Simulation summary

We ran PET-MAD-S 1.6 (machine-learned potential) on rhombohedral BaSr4 (space group R-3m) and found that its formation energy is 0.0 eV per atom.
When Pt2Si (I4/mmm) is measured, the volume is 15.49 Å³/atom (diffraction). When tetragonal diplatinum silicide is calculated with PBEsol, the volume is 15 Å³ per atom.
When the (100) surface of HgMg4Te5 (space group I-4) (5.1 Å film) is calculated with PBEsol, the ionization potential is 5.6 eV.
We ran WC on I_Se in cubic PdSe2 (palladium diselenide) (space group Pa-3) (1 of 16 replaced) (remark: doubtful: it includes the strain energy of another functional's geometry) and found that its substitution energy is 0.6 eV.
We ran r²SCAN on the (010) surface of VCrAs2 (space group Pmc21) (6.2 Å film) and found that its surface energy is 2.3 J/m².
We ran PBEsol on the (010) surface of Nb2O5 (space group Pmmn) (6.4 Å film) and found that its mean distance to the nearest neighbour is 1.872 Å, its distance between the film's outermost nuclei is 4.576 Å and its shortest distance between two atoms is 1.825 Å.
We ran PBE+D4 on monoclinic Al4Ga2S3Se9Tl6 (space group Cm) (remark: doubtful: it includes the strain energy of another functional's geometry) and found that its formation energy is -0.4 eV per atom.
Experiment gives MoTe2 (P21/m) a formation enthalpy of -84 kJ/mol (powder, 298.15 K, quoted from O'Hare and Hope). When 1T'-molybdenum ditelluride is calculated with PET-MAD-S 1.6 (machine-learned potential) (remark: doubtful: it includes the strain energy of another functional's geometry), the formation energy is -0.3 eV per atom.